Simulation summary

Calculations on a neutral N vacancy in ScInN2 (R-3m) (28-atom cell, from the pure elements) with PET-OMat-S (machine-learned potential) yield an E$_{form}$ of 2.27 eV. Calculations on Li4ZnCdCl8 (F-43m) with PBE+D3 (remark: doubtful) yield a hole effective mass m$_{h}$* harmonically averaged over directions of 1.128 m_0. Calculations on ordered MgS$_{0.8}$Te$_{0.2}$ (R$\bar{3}$m, rhombohedral) with MACE-MPA-0 (machine-learned potential) yield a bulk elastic modulus of 65 GPa. Calculations on Se substituting for F in H4PF (P63mc) (1 in 6) with PBEsol (remark: doubtful) yield a largest local spin magnetic moment μ$_{spin}$ of 0.093 μ_B. In experiments on SiO2 (P3221), the formation enthalpy is -217.5 kcal/mol (α-quartz, rotating-bomb calorimetry). Calculations on α-quartz silica with LDA (remark: doubtful: it includes the strain energy of another functional's geometry) yield a formation energy per atom of -3.03 eV/atom. Calculations on Pt$_{2}$KCs$_{3}$C$_{4}$ (P3m1, trigonal) with PBE yield a bulk elastic modulus of 34 GPa. As measured, HfRu (Pm-3m) has a volume of 16.90 Å³/atom (diffraction). Calculations on HfRu (R-3m) with LDA yield an average volume per atom of 16.1 Å^3/atom. Calculations on ordered Sc$_{0.6}$In$_{0.4}$N (C2/m, monoclinic) with r2SCAN yield an average volume per atom of 11.9 Å^3/atom.